[r2SCAN meta-GGA] tetragonal Zn3Sc2Os [P4/mmm]: atomic volume = 16.5 Å³/atom
[HSE12s] monoclinic Mo3Pt [P2/m]: atomic volume = 15.2 Å³/atom [experiment: Mo3Pt (Pm-3n): volume 15.50 Å³/atom (diffraction)]
[HISS+SOC] rhombohedral WZrC2 [R-3m]: atomic volume = 11.2 Å³/atom
[HSE06 hybrid DFT] Cd4SSe3 [Pm], +0.8% biaxial strain in the (001) plane: atomic volume = 28.3 Å³/atom
[r2SCAN meta-GGA] orthorhombic TiTaNi2Si2 [Amm2]: atomic volume = 13.5 Å³/atom
[HSE06 hybrid DFT] tetragonal Cu2GaBSe4 [I-4]: atomic volume = 19.5 Å³/atom
[r²SCAN+D3(BJ)] CuAu-type copper indium sulfide, +0.5% biaxial strain parallel to (001): atomic volume = 21.0 Å³/atom [experiment: unstrained CuInS2 (I-42d): volume 21.20 Å³/atom (diffraction)]
[PET-OMat-S (machine-learned potential)] orthorhombic Ga3Al2P3Sb2 [Imm2], -1% biaxial strain parallel to (001): atomic volume = 23.9 Å³/atom
[PET-OMat-S+D3(BJ) (machine-learned potential)] orthorhombic ordered Mg0.5Zn0.5Se [Pna21]: atomic volume = 24.3 Å³/atom
[DFT (PBEsol)] tetragonal Pd2AuZn3 [P4/mmm]: atomic volume = 14.3 Å³/atom
[GAM] cubic TiMnCoGe [F-43m]: atomic volume = 12.0 Å³/atom
[OFR2] AgCu4Al3 [P3m1]: atomic volume = 13.6 Å³/atom
[HSE12s] monoclinic Rh2Co3Ni [C2/m]: atomic volume = 13.4 Å³/atom
[optB88-vdW] V2B [I4/mcm]: atomic volume = 10.5 Å³/atom
[r²SCAN+D3(BJ)] monoclinic AlBiSe [P21/m], ε_[010] = -2.4%, uniaxial: atomic volume = 29.6 Å³/atom
[r²SCAN+rVV10] rhombohedral Ti2PdN [R3m]: atomic volume = 12.6 Å³/atom
[DFT (PBEsol)] Ga2Al2As3Sb [C2], -2% biaxial strain in the (001) plane: atomic volume = 23.6 Å³/atom
[DFT (PBEsol)] orthorhombic Rb2TlI3 [Immm]: atomic volume = 45.8 Å³/atom
[DFT (PBEsol)] monoclinic CsI2 [C2/m]: atomic volume = 52.0 Å³/atom
[PET-OMat-S (machine-learned potential)] tetragonal GaAl4N2As3 [I-4m2]: atomic volume = 17.3 Å³/atom
[SCAN] TaPd [P4/nmm], -0.8% uniaxial strain along [100]: atomic volume = 16.1 Å³/atom
[DFT (PBEsol)] triclinic calcium pyrovanadate [P-1], +1% biaxial strain parallel to (001): atomic volume = 13.2 Å³/atom
[vdW-DF-C09] orthorhombic ScNiC2 [Amm2]: atomic volume = 10.4 Å³/atom
[DFT (PBEsol)] orthorhombic Zr2Ti3VO2 [Imm2]: atomic volume = 14.0 Å³/atom
[HSE12s] orthorhombic VCrB2 [Amm2], under 10 GPa pressure: atomic volume = 8.1 Å³/atom
[MS-B86bl] Ti3BC3 [P4/mmm]: atomic volume = 10.0 Å³/atom
[r2SCAN meta-GGA] YAgO2 [P63/mmc]: atomic volume = 16.5 Å³/atom
[r2SCAN meta-GGA] cubic Rh2CuGe [Fm-3m]: atomic volume = 13.0 Å³/atom
[r2SCAN meta-GGA] orthorhombic NbV3Ni8 [Immm]: atomic volume = 11.7 Å³/atom
[r2SCAN meta-GGA] rhombohedral TiVC [R-3m]: atomic volume = 12.0 Å³/atom
[HSE06 hybrid DFT] cubic Pd3Rh [Pm-3m]: atomic volume = 14.5 Å³/atom
[DFT-LDA] ScGaN2 [R-3m]: atomic volume = 10.0 Å³/atom